Simulation summary

With r2SCAN-L, we obtain for Sr2CoSbO6 (I4/m) (remark: not the ground state) a largest on-site spin moment of 2.921 μB.
Calculations on InFeB2O6 (R-3) (spins parallel) with TASK yield a largest on-site spin moment of 4.317 μB.
With mTASK, we obtain for Cs3MnO4 (I-42m) (on the lattice of Cs3ReO4) a largest on-site spin moment of 2.003 μB.
With DFT-LDA, we obtain for TlCrF6 (R-3) (+0.75% biaxial strain in the (0001) plane) a largest on-site spin moment of 2.342 μB, a magneto-crystalline anisotropy energy per atom (positive values indicate an easy axis) of -0.005 meV atom⁻¹, a MAE density (easy axis if positive) of -0.069 MJ/m³, an orbital moment of the most magnetic element of -0.045 μB, a strain energy of 0.205 meV atom⁻¹ and an average in-plane normal stress (+ tensile, − compressive) of 0.334 GPa.
Calculations on NpI3 (P6_3/m) with HSE (remark: not the ground state) yield a largest on-site spin moment of 3.913 μB.
Calculations on RbMgCrF6 (P312) with rMGGAC yield a largest on-site spin moment of 2.862 μB.
With HSE, we obtain for Pb2RuTaO6 (P4/mmm) (at 5 GPa) a largest on-site spin moment of 0.768 μB.
With GGA-PBEsol, we obtain for Ce2O2S (P-3m1) (+2% biaxial strain in the (0001) plane) a largest on-site spin moment of 0.794 μB, a strain energy of 8.988 meV atom⁻¹ and an average in-plane normal stress (+ tensile, − compressive) of 3.888 GPa.
Calculations on Co2CrGaO6 (R3) (+1.6% biaxial strain in the (0001) plane, other dimensions held) with HSE03 yield a largest on-site spin moment of 2.835 μB and a median optical transition energy E_med of 4.227 eV.
With rev-vdW-DF2, we obtain for Mn2Cl2BrI (Cm) (spins up-up-down) a largest on-site spin moment of 4.407 μB and an energy relative to the ferromagnetically initialized state of -19.47 meV per Mn atom.
With rVV10, we obtain for C10H14FeN4O12 (P-1) (at 4 GPa) a largest on-site spin moment of 3.525 μB.
With HSE, we obtain for LaFeSnN (P4/nmm) (spins alternating (100) planes) a largest on-site spin moment of 3.000 μB.
Calculations on C14H24N2NiO15P4 (C2/c) (at 0.5 GPa) with r2SCAN+rVV10 yield a largest on-site spin moment of 1.683 μB.
With HSE, we obtain for SrCuCrS3 (P2_1/m) (spins up-up-down-down) a largest on-site spin moment of 2.930 μB.
Calculations on Ni2SiO4 (Fd-3m) with mBJ yield a largest on-site spin moment of 1.781 μB. As measured, Ni2SiO4 (Pnma) has an ordered moment of 2.08 μB (for Ni, 2 K, neutron powder diffraction).
Calculations on Mn3N2 (I4/mmm) with HSE (remark: not the ground state) yield a largest on-site spin moment of 3.395 μB. Measurements on it find an ordered moment of 3.4 μB (for Mn, 11 K, neutron powder diffraction).